Simulation summary

PtSb2 (platinum diantimonide) (P-3m1)
functional: SevenNet-0 (machine-learned potential)
remark: doubtful: it relaxed to a cell whose proportions differ from the given one's by over 8%
V/N: 25 Å³/atom
experiment: PtSb2 (Pa-3): volume 22.28 Å³/atom (diffraction)

KFe2As2 (I4/mmm), -1.5% uniaxial strain along [110]
functional: DFT (PBE)
net magnetic moment μ: 0.3 μB/atom

MoS2 (molybdenum disulfide), 2D form, biaxial in-plane strain ε = +2.4%
functional: PET-OMat-S (machine-learned potential)
remark: without LO-TO splitting
top zone-centre optical mode: 449 cm^-1

Ca2AsBr (P3m1), keeping the Cd2AsBr lattice
functional: optB88-vdW
remark: without LO-TO splitting
top zone-centre optical mode: 287 cm^-1

AgBF4 (silver tetrafluoroborate) (Cmcm), keeping the NaBF4 lattice
functional: DFT (PBE)
remark: doubtful
harmonic average of the effective mass of holes over crystal directions: 5.434 m_0

AgCu2FeF7 (C2/c)
functional: DFT (r2SCAN)
maximum spin magnetic moment on a single atom: 3.790 μB

Pb3GeSn2 (Imm2)
functional: DFT (PBEsol)
crystallographic density D_x: 7.207 g/cm³
mean nearest-neighbour distance: 2.814 Å
cell parameter a: 4.595 Å
cell length b: 4.659 Å
c-axis lattice parameter: 20.05 Å
average distance from the Pb site to its 4 nearest neighbors: 2.897 Å

ZrTiSn2 (Pmn21), (010)-plane biaxial strain: -2.25%, cell clamped out of plane
functional: DFT (PBEsol)
calculated energy gap: 0.0 eV

Sn4PtSe10 (P-3m1), +2% axial strain in the [11-20] direction
functional: rev-vdW-DF2
density of states N(E) averaged over approximately E_F ± 0.4 eV: 0.179 states/eV per atom
elastic strain energy: 2.519 meV per atom
uniaxial normal stress (compression negative): 1.611 GPa

WP2 (Cmc21)
functional: DFT (PBE)
V/N: 15 Å³/atom
experiment: volume 14.64 Å³/atom (diffraction)

Zn3S2Se (P3m1)
functional: Stillinger-Weber (force field)
V/N: 21 Å³/atom

Ga3B3N5As (Cm)
functional: HSE06@PBE
calculated E_g (direct): 1.527 eV